First-principles data

| Formula | Space group | Method | Remark | ΔEf [eV/atom] | experimental value |
|---|---|---|---|---|---|
| intermetallic Nb3Al4 | Immm | rVV10 | doubtful: it includes the strain energy of another functional's geometry | -0.24 | - |
| lanthanum iron aluminum sulfide (La2FeAlS6) | Fm-3m | GGA-PBEsol | - | -1.27 | - |
| Zr6ZnBi2 | P-62m | HSE | - | -0.44 | - |
| tantalum tin selenide (TaSn3Se8) | P3m1 | r²SCAN+rVV10 | - | -0.52 | - |
| Pt5CuZn4 | P4/mmm | DFT-LDA | doubtful: it includes the strain energy of another functional's geometry | -0.50 | - |
| intermetallic La4PdAg3 | Pmm2 | r²SCAN+SOC | doubtful: it includes the strain energy of another functional's geometry | -0.40 | - |
| gold aluminum carbide (Au2Al2C3) | R3m | revTPSS | doubtful: it includes the strain energy of another functional's geometry | 0.80 | - |
| NbFeBiSrO6 | R3 | HSE | - | -2.23 | - |
| gallium bismuth telluride (GaBiTe) | Pnma | r²SCAN | doubtful: it includes the strain energy of another functional's geometry | -0.26 | - |
| titanium nickel silicide (TiNi2Si3) | I4/mmm | r²SCAN | - | -0.54 | - |
| chalcopyrite silver indium telluride | - | GGA-PBEsol | - | -0.22 | formation enthalpy -115 kJ/mol (at 298 K, by electromotive force measurements) |
| cubic PbHfO3 | Pm-3m | MACE-MPA-0 (machine-learned potential) | - | -2.71 | - |